DFT results

According to DFT-HSE06, NaCl-type BaSe has an isotropic shear modulus of 22.6 GPa, an isotropic Young's modulus of 56.7 GPa, an isotropic Poisson's ratio of 0.252, an elastic constant C11 of 85.3 GPa, an elastic constant C12 of 14.5 GPa and an elastic constant C13 of 14.5 GPa.

According to PBE0, UAl3 (Pm-3m) has a spin moment of U of 2.42 μB.

At the r2SCAN+D4 level, rock-salt NaCl (Fm-3m) shows a bulk modulus of 28 GPa. In experiments on NaCl (Fm-3m), the bulk modulus is 26.6 GPa (4.2 K).

According to r2SCANh, Pb2O3 (P21/c) has a formation energy of -1.1 eV/atom. Measurements on it find a formation enthalpy of -491.7 kJ/mol (298 K).

At the PBE+D3 level, NiTa2O6 (P42/mnm) shows an electronic permittivity of 6.64.

At the HSEsol level, Mn5Si3O12 (Ia-3d) (remark: in the listed cell's axes, as a mean over any domains of the calculated C2/c structure) shows an elastic constant C11 of 254 GPa, an elastic constant C12 of 115 GPa, an elastic constant C13 of 115 GPa, an elastic constant C33 of 254 GPa, an elastic constant C44 of 60.6 GPa and an elastic constant C66 of 60.6 GPa.

According to optB88-vdW, Sn3ZnCs2Se8 (#19) has a volume of 33 Å³/atom. Experimentally, it has a volume of 32.44 Å³/atom (293 K, diffraction).

According to rVV10, Os2CsO6 (#227) has a volume of 15 Å³/atom.

According to r2SCAN+rVV10, chalcopyrite InCuS2 (#122) has a volume of 21 Å³/atom. As measured, InCuS2 (I-42d) has a volume of 21.04 Å³/atom (diffraction).

According to PBE+D3, LuNiC2 (Amm2) has a volume of 11 Å³/atom.

According to B3LYP, FeBr2 (#164) (remark: it relaxed far from the starting structure; in its own antiferromagnetic order) has a magnetic moment of 0.0 μB/atom. As measured, it has a saturation moment per atom of 1.416 μB (in a saturating field, 4.2 K, magnetization above the metamagnetic transition at 3.15 T).

At the PBE+D3 level, CrSrO4 (#14) shows a lattice constant a of 6.756 Å, a lattice constant b of 7.420 Å, a lattice constant c of 8.621 Å and a cell angle β of 126.52 degrees. In the lab, it shows a = 7.065, b = 7.376, c = 6.741 Å (monazite-type, P21/n setting, powder XRD, on the paper's own axes).